Simulation summary

With HSE06, we obtain for LuAu2 (space group I4/mmm) an average volume per atom of 20.1 Å³/atom.

With r2SCAN+rVV10, we obtain for tetragonal TbPO₄ (space group I4₁/amd, #141) (remark: 4f levels left out) a theoretical electronic band gap of 6.69 eV.

Calculations on cubic RbCoF₃ (space group Pm3̄m, #221) with MS2 (remark: the highest polar mode's) yield a transverse optical phonon frequency at the Γ point of 383 1/cm.

Calculations on L12 Cu3Au (space group Pm-3m) with LDA yield an elastic stiffness coefficient c33 of 239 GPa, an elastic stiffness coefficient c44 of 87.0 GPa and an elastic stiffness coefficient c66 of 87.0 GPa. Experimentally, Cu3Au (Pm-3m) has a C44 of 66.3 GPa (fcc, single crystal, ordered).

With r2SCAN+D3, we obtain for monoclinic BaTe₄O₉ (space group C2/c, #15) a cell length a of 19.445 Å, a unit-cell parameter b of 4.504 Å, a length of lattice vector c of 23.182 Å and a β of 113.13 °.

Calculations on half-Heusler TiNiSn with HSE06 yield a cell length a of 5.884 Å. When it is measured, a = 5.937 Å (diffraction).

Calculations on spinel HgCr₂Se₄ with LAK yield an E_form of -0.62 eV per atom.

With rVV10, we obtain for Cu (space group Fm-3m) a cell length a of 3.648 Å. Experimentally, it has a = 3.61 Å (cubic).